DFT results

| Compound | Space group | Case | experiment | Theory | Remark | Result |
|---|---|---|---|---|---|---|
| Cs₄Cu₂PdS₆ | P-1 | - | - | DFT-r2SCAN | - | formation enthalpy -0.8 eV/atom |
| YCuAs₂ | P4/nmm | - | - | DFT-r2SCAN | - | volumetric mass density 6.70 g/cm^3; formation energy with respect to competing phases -22 meV per atom; cohesive energy (E_coh) 4.37 eV/atom; density of states at the Fermi level 0.21 per eV per atom |
| Zr₂Se₃ | C2/c | - | - | DFT-r2SCAN | - | width of the hyperbolic energy window 0.33 eV; metric chroma (C*) 6; CIELAB lightness 54; a* value 3; CIELAB yellow-blue coordinate b* -6; lowest plasma energy E_p over electric-field directions 2.41 eV |
| CsCa(CO₃)F | P-6m2 | - | - | DFT-r2SCAN | - | calculated E_gap 5.0 eV |
| Re₂Sb₄O₁₃ | P2₁/c | - | - | r2SCAN+rVV10 | - | formation enthalpy -1.6 eV/atom |
| macedonite (PbTiO₃) | - | - | - | r2SCAN+rVV10, averaged at 300 K | - | average effective mass of holes 0.52 mₑ |
| LaAu₂Si₂ | I4/mmm | - | volume 19.15 Å³/atom (diffraction) | DFT-r2SCAN | - | average volume per atom 20 Å3/atom |
| NdSBr | P2₁/c | - | volume 27.81 Å³/atom (diffraction) | r2SCAN+D4 | - | average volume per atom 28 Å3/atom |
| RbTaB₆O₁₂ | R-3 | gap: G0W0 | - | the Bethe-Salpeter equation (on r2SCAN's bands, from G0W0's gap) | - | calculated lowest dipole-allowed excitonic transition energy (using the G_0W_0 gap) 5.86 eV |
| ordered Ga₀.₅Al₀.₅Sb | P-4m2 | - | - | DFT-HSE06 | - | calculated minimum vertical gap between the valence and conduction bands 1.22 eV; volumetric mass density 4.85 g/cm^3; formation energy with respect to competing phases 4 meV per atom |
| WSeBr₄ | Cc | - | - | HSE06 with spin-orbit coupling | - | linear spin-splitting coefficient at the valence band maximum (HSE06) 0.26 eV Å; overall weight of one spin axis in the CB-edge spin texture with the HSE06 hybrid functional 90 %; offset of the smallest direct gap above the band gap from the HSE06 hybrid functional with spin-orbit interaction 0.06 eV; HSE06-calculated overall uniaxial share of spin polarisation at the valence band edge 88 %; HSE06 VBM valley splitting 0.000 meV |
| Cs₂Ga₂I₃Br₃ | R3m | - | - | r2SCAN+rVV10 | - | average volume per atom 43 Å3/atom |
| TaNbS₂Cl₂ | Pm | - | - | vdW-DF-cx | - | net spin moment 0.0 Bohr magnetons per atom |
| CsTlBi₂S₄ | P2/m | - | - | DFT-r2SCAN | - | hole effective mass in the heaviest direction 0.65 mₑ; energy separation to the next band at the valence band maximum 0.99 eV; smallest splitting between the lowest and next conduction bands near the conduction band minimum 0.63 eV; smallest energy separation to the next band among states near the valence band maximum 0.64 eV; magnitude of the exchange splitting of the conduction band edge 0.00 eV; abs(E_v↑ − E_v↓) 0.00 eV |
| InZrCl₄F | C2/m | - | - | r2SCAN, of the electrons alone, at long wavelengths | - | n 1.961; optical birefringence 0.249 |
| ScOBr | Pmmn | - | volume 20.36 Å³/atom (293 K, diffraction) | vdW-DF3-opt2 | - | average volume per atom 20 Å3/atom |
| Bi₂O₂S | Cmce | - | - | r2SCAN+rVV10 | - | average volume per atom 18 Å3/atom |
| Ti₂Ga₂C | P6₃/mmc | wavelength: 532, thickness: 10 | - | DFT-PBEsol | - | lowest plasma energy E_p over electric-field directions 1.40 eV; reflectivity at 532 nm 56 %; LSPR quality factor −ε′/ε″ (λ = 532 nm) 0.02; CIELAB lightness 79; a* value -1; CIELAB yellow-blue coordinate b* 3 |
| HgCdPb3 | I4mm | - | - | PBEsol with the coupling to phonons | - | Sommerfeld coefficient 10.54 mJ/(mol K²) |
| sulvanite-type Cu₃TaSe₄ | P-43m | - | - | DFT-r2SCAN | without LO-TO splitting | highest-frequency Γ mode without LO–TO splitting 279 1/cm |
| CsNb₂HO₅ | Pna2₁ | - | - | DFT-r2SCAN | - | formation enthalpy -2.4 eV/atom |
| CaRu2 | Fd-3m | - | - | DFT-r2SCAN | - | average volume per atom 18 Å3/atom |
| Cs₂TlSbCl₆ | Fm-3m | - | - | DFT-HSE06 | - | calculated E_gap 2.2 eV |
| WPdP8 | P2/c | - | - | DFT-r2SCAN | - | average volume per atom 17 Å3/atom |